Within r2SCAN, intermetallic ThFe4Al8 in I4/mmm (+1.5% uniaxial strain along [110]) is found to have a density of states within about 0.4 eV of the Fermi level of 0.504 states/eV per atom, a spin polarisation near the Fermi level of -36.51 % and a largest spin moment on one atom of 1.964 μB. Measurements on unstrained ThFe4Al8 (I4/mmm) find an ordered moment of 1 μB (powder, for Fe, 1.5 K, neutron diffraction).
the titanium molybdenum phosphide TiMoP in Pmn21 was studied in PBEsol, where its density of states within about 0.4 eV of the Fermi level equals 0.576 states/eV per atom.
Within PBE, the lanthanum ruthenium indium silicide La2Ru6InSi3 in Pmm2 (-3% uniaxial strain along [001]) is found to have a density of states within about 0.4 eV of the Fermi level of 0.828 states/eV per atom.
Within PBE, CaCu3Os4O12 in Im-3 is found to have a density of states within about 0.4 eV of the Fermi level of 0.752 states/eV per atom, a spin polarisation near the Fermi level of 3.80 % and a largest spin moment on one atom of 0.547 μB.
Within PBEsol, Nb5O12 in C2 is found to have a density of states within about 0.4 eV of the Fermi level of 0.263 states/eV per atom.
the molybdenum tungsten oxide MoWO5 in Cmcm was studied in PBEsol, where its density of states within about 0.4 eV of the Fermi level equals 0.389 states/eV per atom and its energy relative to the I4mm order equals -3.022 meV/atom.
NbSiC2 in P-4m2 (Pm order with 67% unlike pairs) was studied in PBEsol (remark: doubtful), where its density of states within about 0.4 eV of the Fermi level equals 0.581 states/eV per atom.
Within revTPSS, RuCoAl2 in P4mm is found to have a density of states within about 0.4 eV of the Fermi level of 0.565 states/eV per atom.
the vanadium tantalum niobium oxide VTa2NbO8 in Cmm2 was studied in LAK, where its density of states within about 0.4 eV of the Fermi level equals 0.186 states/eV per atom, its spin polarisation near the Fermi level equals 48.48 % and its largest spin moment on one atom equals 2.277 μB.
intermetallic Ti4CoAl7 in Imm2 was studied in PBEsol, where its density of states within about 0.4 eV of the Fermi level equals 0.625 states/eV per atom.
Nb2W2S7Se in Pm (-3.6% uniaxial strain along [100]) was studied in PBE+D3(BJ) (remark: doubtful), where its density of states within about 0.4 eV of the Fermi level equals 0.451 states/eV per atom.
Within PBE, Sc5Ge3 in P63/mcm is found to have a density of states within about 0.4 eV of the Fermi level of 0.674 states/eV per atom.
intermetallic ScNb3Al12 in P4mm was studied in PBE, where its density of states within about 0.4 eV of the Fermi level equals 0.344 states/eV per atom.
Within PBEsol, ferberite (FeWO4) in P2/c (spins ferromagnetic) is found to have a density of states within about 0.4 eV of the Fermi level of 0.467 states/eV per atom, a spin polarisation near the Fermi level of -99.58 % and a largest spin moment on one atom of 3.542 μB. Measurements on FeWO4 (P2/c) find an ordered moment of 4.75 μB (for Fe, at 30 K, by neutron diffraction, on a powder).
NbZrSi2O8 in I-4m2 was studied in AM05 (remark: doubtful), where its density of states within about 0.4 eV of the Fermi level equals 0.247 states/eV per atom.
Within r2SCAN+D3(BJ), the hafnium niobium sulfide Hf3NbS8 in P2/m (-1.5% uniaxial strain along [010]) is found to have a density of states within about 0.4 eV of the Fermi level of 0.225 states/eV per atom, an energy relative to the unstrained cell of 2.440 meV/atom and a uniaxial stress, positive in tension of -2.360 GPa.
Within revPBE, the hafnium niobium nitride Hf5Nb3N8 in P2/m (-0.5% uniaxial strain along [100]) is found to have a density of states within about 0.4 eV of the Fermi level of 0.317 states/eV per atom.
RuCoIrPtSi8 in Pmm2 was studied in RPBE, where its density of states within about 0.4 eV of the Fermi level equals 0.320 states/eV per atom.
Within PBEsol, TaNbO4 in P21/c (+2.4% biaxial strain in the (100) plane) is found to have a density of states within about 0.4 eV of the Fermi level of 0.418 states/eV per atom, an energy relative to the unstrained cell of 15.87 meV/atom and a mean in-plane stress, positive in tension of 9.601 GPa.
Within PBEsol, TaNbMo2Ir4Si4 in Pm (-2.4% biaxial strain in the (001) plane) is found to have a density of states within about 0.4 eV of the Fermi level of 0.527 states/eV per atom, a largest spin moment on one atom of 0.005 μB and a mean in-plane stress, positive in tension of -11.87 GPa.
α-Ta5Si3 (+0.5% biaxial strain in the (110) plane) was studied in r2SCAN, where its density of states within about 0.4 eV of the Fermi level equals 0.343 states/eV per atom, its energy relative to the unstrained cell equals 1.064 meV/atom and its mean in-plane stress, positive in tension equals 2.172 GPa.
intermetallic TiCr2 in P63/mmc (on the lattice of HfCr2) was studied in BLYP, where its density of states within about 0.4 eV of the Fermi level equals 0.936 states/eV per atom.
the yttrium scandium nitride YSc2N3 in P-3m1 (-0.5% biaxial strain in the (0001) plane) was studied in PBEsol, where its density of states within about 0.4 eV of the Fermi level equals 0.043 states/eV per atom, its energy relative to the unstrained cell equals 0.913 meV/atom and its mean in-plane stress, positive in tension equals -2.230 GPa.
Within LAK, Nb8CN7 in C2/m is found to have a density of states within about 0.4 eV of the Fermi level of 0.260 states/eV per atom.